According to MACE-MPA-0 (machine-learned potential), Cu₂O₄SnZn (P3̄m1) (remark: without LO-TO splitting) has an ω_max(Γ) of 658 cm-1.
According to GGA-PBEsol, Al₅Ti₂W (Pmm2) (-1% (001) biaxial strain) has a longest Al–X distance (X = first-shell neighbor) of 2.945 Å and a perpendicular strain ε⊥ along the (001) normal of 1.000 %.
At the optB88-vdW level, Ga5AlN6 (P31m) (-0.75% biaxial strain in the (0001) plane) shows a calculated Eg of 2.21 eV.
At the GGA-PBE level, a two-dimensional structure of HfMoRe₂S₄Se₄ shows a mean nearest-neighbour distance of 2.458 Å, a thickness between the outermost atoms of 3.492 Å, a lattice constant a of 3.290 Å, a b lattice parameter of 11.38 Å and a ⟨d⟩ from the Re site to its 6 NNs of 2.463 Å.
According to vdW-DF-cx, CaH₂InN (P6̄m2) (at p = 1 GPa) has a calculated Eg of 0.45 eV.
At the vdW-DF2 level, Co₄Fe₃Pd₄Pt (Pmm2) (-1.5% (010) biaxial strain) shows a magnetic moment per atom of 1.43 μ_B/atom.
According to GGA-PBEsol, a sheet of Sb2S3 (+1% biaxial strain in its plane) has an E_strain of 1.593 meV per atom and a mean normal membrane stress (tension positive) of 0.998 N/m.
According to r2SCAN+SOC, Hf2AgIn (P4mm) has a D(E) averaged from about 0.2 eV below to about 0.2 eV above EF of 0.560 states/eV per atom and an average band velocity magnitude at EF of 4.059 10⁵ m/s.
According to GGA-PBEsol, GeMn₃ (Pm3̄m) (remark: doubtful) has a maximum spin magnetic moment on a single atom of 1.643 μ_B. In the lab, it shows an ordered moment of 0.87 μB (powder, for Mn, saturation magnetisation per Mn).
According to r²SCAN, Sr5Ni2BiO10 (I4/mmm) has a magnetic moment per atom of 0.06 μ_B/atom.
According to PBE0, Hf2TiO6 (P-3m1) (at 15 GPa) has a calculated Eg of 4.37 eV.
At the r²SCAN level, cubic perovskite CaO₃Zr (at p = 3 GPa) shows a lowest zone-centre optic mode frequency (negative when imaginary) of -179.2 cm-1.